Simulation summary

Q: What does MACE-MPA-0 (machine-learned potential) give for cubic perovskite GeTiO<sub>3</sub>?
A: The polycrystalline longitudinal sound velocity is 7.061 km/s, the isotropic aggregate V<sub>S</sub> is 3.551 km/s and the Debye temperature Θ<sub>D</sub> from the average sound velocity is 521.2 K.

Task: estimate the MACE-MPA-0 (machine-learned potential) result for cubic TiSr<sub>2</sub>GeO<sub>6</sub> [Fm-3m].
Answer: polycrystalline longitudinal sound velocity 7.561 km/s, isotropic aggregate V<sub>S</sub> 4.489 km/s and Debye temperature Θ<sub>D</sub> from the average sound velocity 650.8 K

Task: estimate the SevenNet-0 (machine-learned potential) result for cubic potassium palladium fluoride (KPdF<sub>3</sub>) [Pm-3m].
Answer: polycrystalline longitudinal sound velocity 4.537 km/s, isotropic aggregate V<sub>S</sub> 2.027 km/s and Debye temperature Θ<sub>D</sub> from the average sound velocity 269.9 K

In experiments on Ta (Im-3m), the longitudinal speed of sound is 4.16 km/s (polycrystal), the transverse speed of sound is 2090 m/s (isotropic, derived from tabulated elastic moduli) and the Debye temperature is 240 K (calorimetric, limit at 0 K).
Task: estimate the EAM (force field) result for bcc tantalum.
Answer: polycrystalline longitudinal sound velocity 4.121 km/s, isotropic aggregate V<sub>S</sub> 2.022 km/s and Debye temperature Θ<sub>D</sub> from the average sound velocity 257.9 K

Experiment gives CdTe (F-43m) a longitudinal speed of sound of 3.4 km/s (zincblende, 300 K), a transverse speed of sound of 1.7 km/s (zincblende, 300 K) and a Debye temperature of 160 K (calorimetric, limit T to 0 K).
Q: What does Stillinger-Weber (force field) give for zinc-blende CdTe [F-43m]?
A: The polycrystalline longitudinal sound velocity is 3.435 km/s, the isotropic aggregate V<sub>S</sub> is 1.843 km/s and the Debye temperature Θ<sub>D</sub> from the average sound velocity is 189.2 K.

Q: What does EAM (force field) give for TiMoCoNi [F-43m]?
A: The polycrystalline longitudinal sound velocity is 4.936 km/s, the isotropic aggregate V<sub>S</sub> is 2.130 km/s and the Debye temperature Θ<sub>D</sub> from the average sound velocity is 296.3 K.

Task: estimate the LDA result for CsCl-type WTa.
Answer: polycrystalline longitudinal sound velocity 4.637 km/s, isotropic aggregate V<sub>S</sub> 2.207 km/s and Debye temperature Θ<sub>D</sub> from the average sound velocity 292.1 K

Task: estimate the PET-OMat-S (machine-learned potential) result for BaSrMn2O6 [Fm-3m] (remark: not the ground state).
Answer: polycrystalline longitudinal sound velocity 6.119 km/s, isotropic aggregate V<sub>S</sub> 3.711 km/s and Debye temperature Θ<sub>D</sub> from the average sound velocity 528.5 K

Measurements on BaSi2 (Pnma) find a longitudinal speed of sound of 4.1 km/s (measured sound velocity) and a Debye temperature of 260 K.
Q: What does PET-OMAD-S (machine-learned potential) give for SrSi2-type barium disilicide?
A: The polycrystalline longitudinal sound velocity is 4.704 km/s, the isotropic aggregate V<sub>S</sub> is 2.777 km/s and the Debye temperature Θ<sub>D</sub> from the average sound velocity is 314.2 K.

Task: estimate the GGA-PBE result for cubic Sc<sub>3</sub>BSn [Pm-3m].
Answer: polycrystalline longitudinal sound velocity 6.353 km/s, isotropic aggregate V<sub>S</sub> 3.985 km/s and Debye temperature Θ<sub>D</sub> from the average sound velocity 479.8 K

Experiment gives TiC (Fm-3m) a longitudinal speed of sound of 10.09 km/s (ceramic, 96% dense, pulse-echo ultrasonic), a transverse speed of sound of 6.1 km/s (ceramic, 96% dense, pulse-echo ultrasonic) and a Debye temperature of 845 K (calorimetric, per gram-atom of alloy, low-temperature heat capacity).
Task: estimate the GFN1-xTB (tight binding) result for rock-salt TiC [Fm-3m].
Answer: polycrystalline longitudinal sound velocity 9.516 km/s, isotropic aggregate V<sub>S</sub> 5.254 km/s and Debye temperature Θ<sub>D</sub> from the average sound velocity 814.5 K

Q: What does GGA-PBEsol give for cubic perovskite TaSrO<sub>3</sub>?
A: The polycrystalline longitudinal sound velocity is 6.237 km/s, the isotropic aggregate V<sub>S</sub> is 3.260 km/s and the Debye temperature Θ<sub>D</sub> from the average sound velocity is 461.5 K.